## MgLa3Ce3Sn (P-4m2), +3% biaxial strain in the (110) plane
SevenNet-l3i5 (machine-learned potential) results
volume: 31.4 Å³/atom

## Mn4P3 (C2/m), at 3 GPa
GGA-PBEsol results
volume: 11.1 Å³/atom

## Ti₃Ge (#223)
LDA results
volume: 15.1 Å³/atom

## copper(II) niobate (#136)
HSE results
volume: 11.4 Å³/atom
expt.: CuNb2O6 (Pbcn): volume = 11.26 Å³/atom (diffraction)

## In2PBi (I-42d)
GGA-PBEsol results
volume: 30.7 Å³/atom

## Zn₃Hg₂SSe₄ (#160)
MACE-MPA-0 (machine-learned potential) results
volume: 25.7 Å³/atom

## HgFe₅ (#65)
MACE-MPA-0 (machine-learned potential) results
volume: 13.4 Å³/atom

## C₆H₁₁Cl₃O₂ (#14)
r2SCAN+D4 results
volume: 10.1 Å³/atom
expt.: volume = 11.18 Å³/atom (203 K, diffraction)

## Ta2SnSe4 (Imm2), +3.6% biaxial strain in the (100) plane
r²SCAN results
volume: 25.5 Å³/atom

## SnInSb (#8)
PET-MAD-S 1.6 (machine-learned potential) results
volume: 28.1 Å³/atom

## Sn₂Pd₂U (#139)
r²SCAN results
volume: 22.3 Å³/atom

## AsOF (#14)
r2SCAN+D3(BJ) results
volume: 15.8 Å³/atom

## VNi2Te6 (C2/m)
r2SCAN+rVV10 results
volume: 25.2 Å³/atom

## Ti₃MoS₆Se₂ (#12)
GGA-PBEsol results
volume: 18.6 Å³/atom

## carbon ditelluride (#72), starting from the Ibam structure
rVV10 results
volume: 32.8 Å³/atom

## Sc₃ZnAsTe₄ (#1)
r²SCAN results
volume: 33.9 Å³/atom

## B1 calcia
rVV10 results
volume: 14.1 Å³/atom
expt.: volume = 13.91 Å³/atom (diffraction)

## MoRePSb₃ (#8)
HSE results
volume: 18.9 Å³/atom

## Nb3SnGe5 (C2)
r²SCAN results
volume: 17.0 Å³/atom

## Ag2UO4 (I4/mmm)
GGA-PBEsol results
volume: 15.0 Å³/atom

## CSe2 (Cmce), at 0.5 GPa
LDA results
volume: 23.6 Å³/atom

## RaLi₂SiSe₄ (#121)
GGA-PBEsol results
volume: 25.4 Å³/atom

## Nb₂TaHfS₈ (#12), biaxially strained by +3% in the (100) plane
r2SCAN+D3(BJ) results
volume: 20.9 Å³/atom

## Sn₃TiO₈ (#71), biaxially strained by -1% in the (001) plane
HSE results
volume: 11.4 Å³/atom

## CuCsF₄ (#123)
SevenNet-0 (machine-learned potential) results
volume: 16.4 Å³/atom

## NiCoHfSi₃ (#160), biaxially strained by +1.5% in the (0001) plane
r²SCAN results
volume: 14.6 Å³/atom

## SnAuLaS₃ (#63)
PET-OMat-S (machine-learned potential) results
volume: 27.1 Å³/atom

## V₅Se₄ (#87)
r²SCAN results
volume: 16.0 Å³/atom

## Nb₂ScYSi₂ (#46)
r²SCAN results
volume: 19.7 Å³/atom

## MnBaNa₂P₂O₈ (#164)
GGA-PBEsol results
volume: 12.6 Å³/atom

## Cu₄Ni₈Nb₃Ta (#42), P = 2.5 GPa
PET-OMat-S (machine-learned potential) results
volume: 12.5 Å³/atom

## Ba5As2OSe (P4/mmm)
r²SCAN results
volume: 34.7 Å³/atom